Calculated properties

TiWVC2 (R3m), +1.2% biaxial strain in the (0001) plane
functional: LAK
DOS near EF (about ±0.2 eV): 0.375 states/eV per atom

L12 Ni₃Mn, +0.5% biaxial strain parallel to (111)
functional: r²SCAN
total DOS at the Fermi energy: 0.421 states/eV per atom
average band velocity magnitude at EF: 4.623 10⁵ m/s
spin polarization near EF: -24.62 %
largest single-site spin moment (m_max): 3.479 Bohr magnetons
lab value: unstrained Ni3Mn (Pm-3m): ordered moment 3.15 μB (for Mn, atomically ordered alloy, approximate value)

AuAg₃Mg₄ (Im3̄m)
functional: r²SCAN
remark: doubtful
DOS near EF (about ±0.2 eV): 0.283 states/eV per atom

TiHfS₄ (P3̄m1), -1% biaxial strain parallel to (0001)
functional: GW (G0W0 from PBE)
calculated lowest direct bandgap: 1.550 eV

PdRb₂C₂ (P3̄m1)
functional: LDA
lowest zone-center optical phonon frequency (negative if imaginary): 39.64 cm-1

HgMg₃S₂Se₂ (Cm), constrained to the Cd₃HgS₂Se₂ lattice
functional: r²SCAN
remark: doubtful
reciprocal of the direction-averaged inverse hole effective mass: 0.788 m_e

Bi₂GaTl (P4/mmm)
functional: PBE
mean atomic volume: 29.6 Å³ per atom

ScSbSeTe₂ (Imm2)
functional: PET-OMat-S (machine-learned potential)
formation energy per atom: -0.51 eV per atom

Ca3PbF8 (P4/mmm), +3.6% shear strain between [110] and [001]
functional: LDA
calculated lowest direct bandgap: 4.506 eV

Bi₂Ni₂BaO (P4/mmm)
functional: PBEsol
remark: doubtful
mean atomic volume: 20.2 Å³ per atom

MoSb₂ (Pnnm), (001) biaxial strain, ε∥ = +1.6%, ε⊥ = 0
functional: PBEsol
calculated energy gap: 0.00 eV

Sn₃Ag₁₂Sb (Pmm2), under uniaxial strain of -1.5% in the [100] direction
functional: MACE-MPA-0 (machine-learned potential)
mean atomic volume: 19.5 Å³ per atom

Sn₂CdZn₃O₈ (Pm), under uniaxial strain of -3.6% in the [001] direction
functional: AM05
average electron effective mass: 0.16 m_e

Pd4GeSi (C2/m), -2.4% biaxial strain in the (001) plane
functional: MACE-MPA-0 (machine-learned potential)
remark: doubtful
energy relative to the unstrained structure: 10.05 meV per atom
mean in-plane stress (negative in compression): -4.107 GPa

KScTi2O6 (Amm2)
functional: PBEsol
calculated lowest direct bandgap: 2.937 eV

Al₅NbTi₂ (Pmm2)
functional: PBEsol
DOS near EF (about ±0.2 eV): 0.506 states/eV per atom

L12 NbCo3 (Pm-3m), -3% biaxial strain in the (001) plane, other dimensions held
functional: PBE
lowest zone-center optical phonon frequency (negative if imaginary): 194.4 cm-1

FeCuC₂O₆ (R3̄)
functional: PBE
largest single-site spin moment (m_max): 3.814 Bohr magnetons

Hf2N2O (C2/c), -3% biaxial strain in the (001) plane
functional: PBEsol
remark: doubtful
reciprocal of the direction-averaged inverse hole effective mass: 0.674 m_e

hafnium germanate (P4̄m2)
functional: PET-OMat-S (machine-learned potential)
mean atomic volume: 10.9 Å³ per atom
lab value: HfGeO4 (I41/a): volume 10.34 Å³/atom (diffraction)

AgCuBr₂ (R3m), under uniaxial strain of -2% in the [0001] direction
functional: LDA
calculated energy gap: 0.26 eV

SiC (P3m1)
functional: GW (G0W0 from PBE)
calculated energy gap: 2.59 eV
lab value: SiC (4H, P63mc): band gap 3.28 eV (p-type)

Zn₂CdS₂Se (P3m1), (0001) biaxial strain, ε∥ = +2.4%, ε⊥ = 0
functional: PBE+D3(BJ)
reciprocal of the direction-averaged inverse hole effective mass: 0.342 m_e

BiLiMg (P4/nmm)
functional: RPBE+D3
formation energy per atom: -0.46 eV per atom